beta-KrF2: calculated and measured properties

### Lattice constant a
| source | value | notes |
|---|---|---|
| r2SCAN+rVV10 | 4.48 Å | calculated |
| r2SCAN+D3(BJ) | 4.522 Å | calculated |
| HSE06+D3 | 4.651 Å | calculated |
| experiment | 4.585 Å | 193 K |

### Lattice constant c
| source | value | notes |
|---|---|---|
| HSE06+D3 | 5.851 Å | calculated |
| r2SCAN+rVV10 | 5.732 Å | calculated |
| experiment | 5.827 Å | 193 K |